First-principles data

Li2O2 in P-6m2 by r2SCAN (remark: without LO-TO splitting) -> highest phonon wavenumber at q = 0 (without LO–TO splitting) 841 1/cm [measured: Li2O2 (P63/mmc): highest zone-centre phonon 790 cm⁻¹ (powder, Raman)]
Mg6SnO8 in Fm-3m, at 600 K by r2SCAN -> phonon frequency below which 50% of the heat is carried for a grain size of 100 nm 117 1/cm, phonon frequency below which 90% of the heat is carried for a grain size of 100 nm 340 1/cm